Computed values

HfCuGe (P4/nmm)
functional: r2SCAN
average volume per atom: 15.8 A^3/atom

trigonal AlGa$_{2}$PSb$_{2}$ (P3m1, trigonal), (10$\bar{1}$0) biaxial strain, ε = +1%
functional: PET-OMat-S (machine-learned potential)
remark: without LO-TO splitting
top zone-centre optical mode: 326 cm⁻¹

3R-molybdenum(IV) sulfide (R3m, rhombohedral)
functional: HSE06
calculated minimum direct energy gap: 2.158 eV

LaAlSn (P-6m2)
functional: HSE06
lowest ω$_{opt}$(Γ) (< 0 if imaginary): -63.49 cm⁻¹

tetragonal Ga$_{2}$AlBaSi (I4mm, tetragonal)
functional: PBEsol
stiffness matrix element C33: 114.1 GPa
stiffness matrix element C44: 53.27 GPa
largest normal-mode wavenumber at the simulation cell's Brillouin-zone center: 358.0 cm⁻¹
excess enthalpy over a mechanical mixture of I4mm BaGa$_{3}$Si and I4mm BaAl$_{3}$Si: 3.450 meV atom⁻¹
Poisson's ratio (Voigt–Reuss–Hill average): 0.229
longitudinal sound speed in the polycrystalline material: 4.708 km s⁻¹

tetragonal In$_{4}$PdNi (P4/mmm, tetragonal)
functional: r2SCAN
phonon contribution to the basal-plane electrical resistivity at 300 K: 5.891 μΩ cm
c-axis electron-phonon resistivity at 300 K: 7.154 μΩ cm
electron-phonon coupling constant λ: 0.306
electron mean free path at 300 K: 15.68 nm

triclinic CdLi$_{2}$GeSe$_{2}$S$_{2}$ (P1, triclinic)
functional: HSE06
crystallographic density D$_{x}$: 3.763 g/cm3
mean nearest-neighbour distance: 2.355 Å
lattice parameter a: 5.802 Å
length of lattice vector b: 5.806 Å
lattice parameter c: 6.831 Å
mean bond length between the Li site and its 4 nearest neighbours: 2.515 Å

monoclinic ZrHf$_{2}$Sc$_{3}$P$_{6}$ (C2/m, monoclinic)
functional: MACE-MPA-0 (machine-learned potential)
formation enthalpy: -1.43 eV/atom

TiNi2Sn (Fm-3m)
functional: LDA
average volume per atom: 13.4 A^3/atom
observed: volume = 14.11 Å³/atom (diffraction)

hexagonal KIF$_{2}$ (P6$_{3}$/mmc, hexagonal)
functional: LDA+SOC
calculated VBM–CBM gap: 0.93 eV

orthorhombic V$_{3}$C$_{4}$ (Immm, orthorhombic), with the lattice vectors of V$_{3}$B$_{4}$
functional: PET-OMAD-S (machine-learned potential)
lowest ω$_{opt}$(Γ) (< 0 if imaginary): -74.76 cm⁻¹

CaPd2Ga3 (P6/mmm)
functional: r2SCAN
D(E) averaged from about 0.2 eV below to about 0.2 eV above E$_{F}$: 0.446 states/eV per atom
free-carrier plasma energy averaged over all directions: 5.804 eV
bare in-plane plasma frequency ω$_{p}$,ab: 5.726 eV
Drude ħω_p (c-axis component): 5.955 eV
orientation-averaged ρλ product: 11.16 10⁻¹⁶ Ω m²
resistivity–mean free path product in the basal plane: 11.26 10⁻¹⁶ Ω m²

half-Heusler sodium zinc antimonide
functional: HSE06
electron effective mass: 0.04 m_e

InAl3PSb3 (R3m)
functional: HSE06
average volume per atom: 28.4 A^3/atom

tetragonal NiCoZrSi$_{2}$ (I$\bar{4}$m2, tetragonal)
functional: LAK
remark: doubtful: it includes the strain energy of another functional's geometry
formation enthalpy: -0.69 eV/atom

Sr2Ni2Ru2Si3Ge (C2)
functional: PBEsol
D(E) averaged from about 0.4 eV below to about 0.4 eV above E$_{F}$: 0.444 states/eV per atom
G$_{H}$: 66.20 GPa
Hill-averaged Young's modulus: 160.8 GPa
largest normal-mode wavenumber at the simulation cell's Brillouin-zone center: 410.4 cm⁻¹
excess enthalpy over a mechanical mixture of I$\bar{4}$m2 SrNiRuGe$_{2}$ and I$\bar{4}$m2 SrNiRuSi$_{2}$: -1.586 meV atom⁻¹
Poisson's ratio (Voigt–Reuss–Hill average): 0.214